Computed values

tetragonal BiOI / r2SCAN+rVV10 / formation energy: -1.10 eV per atom
AlCu3Lu2S6 (space group P31m) / r2SCAN / binding energy of a hydrogen-like donor: 61.3 meV / orbital radius of a hydrogen-like donor: 9.2 Å / static permittivity that screens a point charge: 12.7
Os2Ga5Si (space group Cmm2) / r2SCAN / shear modulus: 75 GPa / Young's modulus: 190 GPa
(100)-oriented TcPbO3 surface (space group Imma) / the study of adsorption in HSE06 (starting from r2SCAN's structures) / adsorption energy of CO by HSE06: -0.49 eV / adsorption energy of H2O by HSE06: -0.40 eV / adsorption energy of CO less that of H2O by HSE06: -0.09 eV
AlB2 (space group P6/mmm) / r2SCAN / density: 3.18 g/cm³ / energy above competing phases: 18 meV/atom / cohesive energy: 5.37 eV/atom / states at Fermi level: 0.12 per eV per atom; vs lab value: density = 3.17 g/cm³ (hexagonal, X-ray)
CuPdHf4 (space group P4/mmm) / r2SCAN+rVV10 / volume: 18.6 Å³ per atom
(20-23)-oriented YTbB4 surface (space group P6/mmm) / r2SCAN+rVV10 / surface energy: 2.20 J/m²
Al39Ti19Sc2 (space group Pmmm) / r2SCAN / largest atomic moment: 0.94 μB / magnetisation: 0.03 T / size of the spin polarisation at Fermi level: 4 % / lead of parallel spins over the best other order: 10 meV per magnetic atom
(0001)-oriented GaAg20Co17Ge3 surface (space group P-3) / r2SCAN / surface energy: 0.85 J/m²
WMgN2 (space group R3m) / DD-r2SCANH with spin-orbit coupling / calculated band gap: 1.63 eV
TmP (space group Fm-3m) / r2SCAN / formation energy: -1.86 eV per atom
Al2NiCa (space group Cmcm) / r2SCAN / magnetic moment: 0.00 μB per atom
Mn2Co2Ni2SnGe (space group Pmmm) / r2SCAN / density: 8.76 g/cm³ / energy above competing phases: 6 meV/atom / cohesive energy: 4.30 eV/atom / states at Fermi level: 0.30 per eV per atom
HfOsIrAl (space group F-43m) / r2SCAN / density: 15.87 g/cm³ / cohesive energy: 7.20 eV/atom
Zr2CoN2Se2 (space group R-3m) / r2SCAN / bulk modulus: 132 GPa
LuGe2 (space group Cmmm) / r2SCAN / magnetic moment: 0.00 μB per atom
(011)-oriented CrRb3Se4 surface (space group Pnma) / r2SCAN+rVV10 / surface energy: 0.30 J/m²
Pt3Ga2Si4 (space group I4/mmm), (101) surface / r2SCAN / surface energy: 1.15 J/m²
(0001)-oriented Pt2Zr3N2 surface (space group R-3m) / learned potential, on a structure that it relaxed and DFT didn't / adsorption energy of H by a learned potential, on a structure that it relaxed and DFT didn't: -0.27 eV
Ba2ZnB2O6 (space group R-3m) / r2SCAN / magnetic moment: 0.00 μB per atom
Sn4Mg4Cu11SbPo4Te16 (space group I-42m) / r2SCAN+rVV10 / volume: 29.7 Å³ per atom
Hf2LuO5I (space group P21/c) / DD-r2SCANH with spin-orbit coupling / calculated band gap: 4.72 eV
(001)-oriented Be5Pd2Rh4 surface (space group I4mm) / RPBE / adsorption energy of N by RPBE: -0.63 eV / adsorption energy of O by RPBE: 0.48 eV / adsorption energy of N less that of O by RPBE: -1.11 eV
BaLu2Hf4S12 (space group C2/m) / DD-RSH-CAM with spin-orbit coupling / calculated band gap: 3.09 eV
AlAg3Sb2S6 (space group R-3) / r2SCAN+rVV10 / magnetic moment: 0.00 μB per atom
Ruddlesden–Popper Al2Pr2SrO7, against: Si / G₀W₀@r2SCAN (remark: 4f levels left out) / calculated band gap by G0W0: 5.45 eV
VSr3O5 (space group P4212) / r2SCAN / shear modulus: 42 GPa / Young's modulus: 101 GPa
PtNi (space group P3m1) / r2SCAN / magnetic moment: 0.00 μB per atom; vs lab value: Ni0.5Pt0.5 (alloy, Fm-3m): saturation moment per atom = 0.22 μB (average moment per atom)
(0001)-oriented Sn2Ni3Mn surface (space group P-3m1) / r2SCAN / work function: 4.48 eV
PbSnO3 (space group R-3), (0001) surface / the study of adsorption in HSE06+D4 (starting from r2SCAN's structures) (remark: at this coverage) / adsorption energy of H by HSE06+D4: 1.27 eV
AlY3Br3 (space group Pm-3m) / r2SCAN+rVV10 / bulk modulus: 52 GPa
(10-1)-oriented HfSc2O5 surface (space group C2/c), against: GaAs / r2SCAN (remark: about 0.6 eV less on a face of like energy) / semilocal ionisation energy: 7.24 eV / semilocal electron affinity: 2.59 eV